First-principles data

- trigonal GeO6Si2 in P32, no. 145: DFT-r2SCAN G-modulus 38 GPa, E-modulus 87 GPa
- Al3BN4 in Pc: DFT-r2SCAN V/N 9.6 A^3/atom
- Ta2Mo3Te10 in C2/m: r2SCAN+D4 mass density 8.05 g/cm^3, energy relative to competing phases 25 meV per atom, N(EF) 0.31 per eV per atom
- cubic AlLaO6SrTi in F-43m, no. 216: DFT-r2SCAN formation energy from the elements -3.52 eV/atom
- monoclinic Si5Ta8 in C2/c, no. 15: DFT-PBEsol mass density 12.97 g/cm^3, energy relative to competing phases 48 meV per atom, N(EF) 0.41 per eV per atom
- orthorhombic Pd4Sc3Y4 in Cmc21, no. 36: DFT-r2SCAN bulk modulus K 66 GPa
- ScTi2Al3 in Cmmm, (100) surface: DFT-PBEsol surface energy per unit area 1.61 J/m²
- CsPa6Te2 in I4/mmm: r2SCAN+rVV10 V/N 27.9 A^3/atom
- monoclinic potassium lead chloride (KPb2Cl5) in P21/c, no. 14: DFT-r2SCAN bulk modulus K 25 GPa
- monoclinic CoLi2N in P21/c, no. 14: DFT-r2SCAN V/N 10.8 A^3/atom
- rhombohedral Au3Te3Y in R-3, no. 148: r2SCAN+rVV10 mass density 9.46 g/cm^3, energy relative to competing phases 148 meV per atom, cohesive energy 3.78 eV/atom
- Li2BaMg2GeTe2 in R-3m: r2SCAN+rVV10 formation energy from the elements -1.04 eV/atom
- La3BiN in P63/mmc: r2SCAN+rVV10 formation energy from the elements -1.20 eV/atom
- BaZnAl4Si2 in R-3m: DFT-r2SCAN specific surface energy of the easiest face in its most favourable termination 0.85 J/m², WF of the most easily formed facet in its most stable termination 1.89 eV
- trigonal Al2HgSe2 in P-3m1, no. 164: r2SCAN+rVV10 V/N 25.9 A^3/atom
- monoclinic Cl2SZn in C2, no. 5: DFT-r2SCAN V/N 30.6 A^3/atom
- tetragonal CSe4Y5 in I4/m, no. 87, (001) surface plane: DFT-r2SCAN (remark: on (001), with the saddle 0.25 eV below the gas) dissociative adsorption barrier of gas-phase NH3 (r2SCAN) 0.00 eV
- cubic Ba8Hf3Nb4O24 in Pm-3m, no. 221: DFT-HSE06 formation energy from the elements -3.14 eV/atom
- tetragonal AlInP2 in I-42d, no. 122: DFT-HSE06 theoretical minimum direct band gap 2.34 eV, theoretical band-gap energy (incl. SOC) 2.32 eV; vs experiment: Al0.5In0.5P (alloy, F-43m): smallest direct gap = 2.69 eV (film, 5 K); In0.5Al0.5P (zincblende random alloy, F-43m): smallest direct gap = 2.6 eV (film, low-temperature optical absorption)
- Li13Zn11N12 in Pmm2, (011) surface: DFT-r2SCAN surface energy per unit area 1.08 J/m²
- monoclinic Ga2MgNa4O8Sn in P2/m, no. 10: r2SCAN+rVV10 formation energy from the elements -2.16 eV/atom
- SrBeI4 in I41/amd, (110) surface: r2SCAN+rVV10 surface energy per unit area 0.21 J/m²
- trigonal B16Hg4Sc3Zr6 in P3m1, no. 156: DFT-r2SCAN mass density 7.57 g/cm^3, energy relative to competing phases 19 meV per atom, cohesive energy 5.95 eV/atom, N(EF) 0.21 per eV per atom
- triclinic Cu5S7SbSi in P1, no. 1: DFT-HSE06 theoretical minimum direct band gap 0.57 eV, theoretical band-gap energy (incl. SOC) 0.57 eV